| Formula | Symmetry | Theory | Volume [Å³ per atom] | experimental value |
|---|---|---|---|---|
| Mo$_{6}$PaS$_{8}$ | R-3, #148 | r²SCAN | 18 | - |
| Rh$_{4}$Mn$_{3}$As | Im-3m, #229 | r²SCAN | 14 | - |
| Cs$_{3}$BP$_{2}$ | C2/c, #15 | PBE | 40 | volume 36.78 Å³/atom (diffraction) |
| ZrSr$_{2}$N$_{2}$ | P-3m1, #164 | vdW-DF-cx | 19 | - |